* tetragonal GdSb2O4Cl (P4/mmm, no. 123): DFT-PBEsol net magnetization 0.9 Bohr magnetons per atom
* VCo2 (Immm), on the lattice of VPt2: BEEF-vdW (remark: doubtful) net magnetization 0.6 Bohr magnetons per atom
* hexagonal Nb4VC3 (P6_3/mmc, no. 194): DFT-PBEsol net magnetization 0.3 Bohr magnetons per atom
* monoclinic Li2CrBr4 (C2/m, no. 12): Hartree-Fock net magnetization 0.0 Bohr magnetons per atom
* tetragonal CoIr2Al2 (I4/mmm, no. 139): DFT-PBEsol net magnetization 0.5 Bohr magnetons per atom
* L12 Mn3Ge, +1.6% biaxial strain in the (111) plane: WC net magnetization 1.8 Bohr magnetons per atom [experiment: unstrained Mn3Ge (D0_22, I4/mmm): saturation moment per atom = 0.23 μB (298 K, composition Mn3.4Ge)]
* delafossite cuprous ferrite: SCAN net magnetization 1.2 Bohr magnetons per atom [experiment: saturation moment per atom = 1.25 μB (delafossite, rhombohedral, powder, in a saturating field, 8 K, pulsed-field magnetization)]
* tetragonal Rb2MgMnF6 (P4/mmm, no. 123), +0.5% biaxial strain in the (001) plane: DSH (remark: not the ground state) net magnetization 0.5 Bohr magnetons per atom
* NpPd2Si2 (I4/mmm), +3.6% biaxial strain in the (110) plane: DFT (LDA) (remark: not the ground state) net magnetization 0.7 Bohr magnetons per atom
* tetragonal CoPt7 (I4/mmm, no. 139): DFT-r2SCAN net magnetization 0.5 Bohr magnetons per atom
* spinel CuCr2Se4, -2.25% uniaxial strain along [111], other dimensions held: DFT-PBEsol net magnetization 0.7 Bohr magnetons per atom [experiment: unstrained CuCr2Se4 (spinel, Fd-3m): saturation moment per atom = 0.706 μB (4 K)]
* CrS (P63/mmc): DFT-r2SCAN (remark: not the ground state) net magnetization 2.0 Bohr magnetons per atom